First-principles data

Within r²SCAN, Cu2PS4 (I-42m) is found to have a lattice constant a of 5.475 Å, a lattice constant c of 9.054 Å, a density of 3.503 g/cm³, an average nearest-neighbour interatomic distance of 2.120 Å, a shortest bond length from S to its first coordination sphere of 2.059 Å and a distance from sulfur to the furthest atom in its first coordination sphere of 2.274 Å.
At3CaK (P63/mmc) was studied in PET-MAD-S 1.6 (machine-learned potential), where its formation energy equals -1.64 eV/atom.
GeMnRhTi (F-43m) was studied in r²SCAN, where its me* equals 3.03 mₑ.
Within PET-OMAD-S (machine-learned potential), Mo9NbW2 (Immm) is found to have a transverse wave speed cT in a polycrystalline solid of 2.821 km/s and a θD^el of 377.6 K.
ordered Hf3Ta0.5Nb0.5Al2 (C2/m) was studied in r²SCAN-L, where its density of states within about 0.4 eV of the Fermi energy equals 0.787 states/eV per atom.
Within GGA-PBEsol, Ga2GeMgN4 (I-42m) is found to have a hole effective mass (harmonic mean over directions) of 0.486 mₑ, an arithmetic mean of the Voigt and Reuss shear moduli of 92.92 GPa, an E_Hill of 236.4 GPa, a C11 of 252.0 GPa and a C12 of 128.4 GPa.
Within r²SCAN+SOC, CaMg3 (I4/mmm) is found to have a V/N of 26.9 Å³ per atom.
Within SOGGA, NbZr (P4/nmm) is found to have a density of states within about 0.2 eV of the Fermi energy of 1.420 states/eV per atom and a mean magnitude of the group velocity on the Fermi surface of 3.933 10⁵ m/s.
Nb (Im-3m) (-0.75% uniaxial strain along [001]) was studied in GGA-PBEsol, where its density of states within about 0.2 eV of the Fermi energy equals 1.505 states/eV per atom, its mean magnitude of the group velocity on the Fermi surface equals 5.676 10⁵ m/s, its Drude ħω_p (rms average over x, y and z) equals 9.443 eV, its ωp (basal plane) equals 9.409 eV, its ħω_p,c equals 9.510 eV and its ρ × λ (directional average) equals 3.830 10⁻¹⁶ Ω m². Measurements on unstrained Nb (Im-3m) find a plasma energy of 7.21 eV (from infrared Drude fit, optical), a plasma energy of 7.91 eV (from infrared Drude fit, optical) and a product of resistivity and mean free path of 3.72 10⁻¹⁶ Ω m² (the material constant of Mayadas et al.).
BCu2InS4 (I-4) was studied in r²SCAN, where its incompressibility equals 92 GPa.
Within DFT-LDA, Ti3Zn2CuGa6 (C2/m) is found to have a density of states within about 0.4 eV of the Fermi energy of 0.335 states/eV per atom.
ordered YSc0.5In0.5N2 (Cmmm) was studied in r²SCAN, where its hole effective mass (harmonic mean over directions) equals 0.419 mₑ.
Within r²SCAN, Cs2Li4AsSb (Pmm2) (remark: doubtful) is found to have a hole effective mass (harmonic mean over directions) of 0.415 mₑ.
AgAl2Cu (I-4m2) was studied in GGA-PBEsol, where its incompressibility equals 112 GPa.
Within HSE, MoNb6Sn (Pm-3) (remark: doubtful) is found to have a density of states within about 0.2 eV of the Fermi energy of 0.565 states/eV per atom.
Within rVV10, S3Sn2TaTe3 (P3m1) is found to have an incompressibility of 35 GPa.